Simulation summary

Crystal, Symmetry, System, Theory, Remark, Result, experiment
rhombohedral ordered Mg₀.₅Zn₀.₅O, No. 166, biaxially strained by +2.4% in the (0001) plane, DFT-PBEsol, -, elastic strain energy 11.33 meV atom⁻¹; average in-plane stress (tensile positive) 7.934 GPa, -
tetragonal NaMnAs, No. 129, +2.4% biaxial (110) strain at constant perpendicular cell length, DFT (LDA), -, magnetic moment per atom 0.00 μB per atom, -
MgZn2O3, F222, -, HSE06@PBE, -, computed VBM–CBM gap 3.11 eV, "MgZn2O3 (alloy, P63mc): band gap = 3.99 eV (film, optical transmission)"
Ag3CuAl8, C222, -, RPBE, doubtful, electronic density of states near the Fermi level (within about 0.4 eV) 0.306 states/eV per atom, -
cubic NbMo₇, No. 229, -, MACE-MPA-0 (machine-learned potential), without LO-TO splitting, maximum zone-center phonon frequency (no LO-TO splitting) 252 cm^-1, -
t-hafnium(IV) oxide, -, at p = 5 GPa, PET-OMAD-S (machine-learned potential), -, cell volume per atom 10.6 Å³/atom, HfO2 (P21/c) at ambient pressure: volume = 11.53 Å³/atom (diffraction)
trigonal ordered Sn₁.₅Ge₀.₅C, No. 156, -, PBE+D3(BJ), -, E_f 0.83 eV per atom, -
tetragonal Ti₂Ag, No. 139, -, DFT-PBEsol, -, cell volume per atom 16.6 Å³/atom, -
triclinic Mn₃CuP₂O₉, No. 2, -, PBE+U, -, maximum local spin moment 4.610 Bohr magnetons, -
antifluorite diberyllium carbide, -, biaxially strained by +0.8% in the (110) plane, DFT-PBEsol, -, "lowest zone-center optical phonon frequency (negative if imaginary) 621.1 cm^-1; relative permittivity εr (electronic contribution, averaged over directions) 7.041; n∞ (orientational average) 2.654", unstrained Be2C (Fm-3m): refractive index = 2.635
Ag, C2/m, +2.4% biaxial strain in the (001) plane, SCC-DFTB (tight binding), -, cell volume per atom 19.3 Å³/atom, unstrained Ag (Fm-3m): volume = 16.87 Å³/atom (diffraction)
tetragonal ordered Ga₀.₂₅Al₀.₇₅S, No. 121, at p = 2.5 GPa, rev-vdW-DF2, -, cell volume per atom 19.7 Å³/atom, -
monoclinic ordered W₀.₅Mo₀.₅Se₀.₂₅Te₁.₇₅, No. 6, biaxially strained by -2% in the (001) plane, PBE+D3(BJ), -, electronic density of states near the Fermi level (within about 0.4 eV) 0.300 states/eV per atom; elastic strain energy 8.874 meV atom⁻¹; average in-plane stress (tensile positive) -3.158 GPa, -
trigonal ordered TaS₀.₅Se₁.₅, No. 156, -, DFT-PBE, -, electronic density of states near the Fermi level (within about 0.2 eV) 0.764 states/eV per atom, -
rhombohedral ordered Ba₀.₅Sr₀.₅O, No. 166, -, DFT-PBEsol, without LO-TO splitting, maximum zone-center phonon frequency (no LO-TO splitting) 410 cm^-1, -
K2TaNbO6, Amm2, +1.5% biaxial strain in the (001) plane, DFT-PBEsol, -, "lowest zone-center optical phonon frequency (negative if imaginary) -225.2 cm^-1; relative permittivity εr (electronic contribution, averaged over directions) 6.034; n∞ (orientational average) 2.457", "KTa0.5Nb0.5O3 (alloy): refractive index = 2.275 (film, at 488 nm)"
rhombohedral RbAuC₂N₂, No. 148, biaxially strained by +0.8% in the (0001) plane, revPBE, -, elastic strain energy 0.108 meV atom⁻¹; average in-plane stress (tensile positive) 0.071 GPa, -
rhombohedral ordered K₀.₅Na₀.₅PO₃, No. 146, -, DFT-PBE, -, density 3.186 g/cm³; average nearest-neighbor distance 1.856 Å; lattice constant a 4.675 Å; unit-cell edge length c 18.17 Å, -
antifluorite dirubidium sulfide, No. 225, -, DFT-PBEsol, -, "lowest zone-center optical phonon frequency (negative if imaginary) 82.24 cm^-1; relative permittivity εr (electronic contribution, averaged over directions) 3.267; n∞ (orientational average) 1.807; signed birefringence (nε − nω) 0.000", -
Zn2Si2C3, R3m, -, DFT-PBEsol, -, cell volume per atom 11.1 Å³/atom, -
hexagonal Co₃Ir, No. 187, -, DFT-PBEsol, -, density 13.13 g/cm³; average nearest-neighbor distance 2.475 Å; lattice constant a 2.582 Å; unit-cell edge length c 8.081 Å; average of the 12 shortest interatomic distances from the Ir site 2.583 Å, -
NbCrN2, P4/mmm, -1.5% uniaxial strain along [100], DFT-PBEsol, -, cell volume per atom 9.6 Å³/atom, -
cubic cobalt monogermanide (CoGe), No. 221, -, rev-vdW-DF2, -, magnetic moment per atom 0.38 μB per atom, -
Ru3Ni5Ge2Si2, P3m1, "+1.6% biaxial strain in the (0001) plane, other dimensions held", DFT-PBEsol, -, electronic density of states near the Fermi level (within about 0.4 eV) 0.651 states/eV per atom; elastic strain energy 10.40 meV atom⁻¹; average in-plane stress (tensile positive) 8.430 GPa, -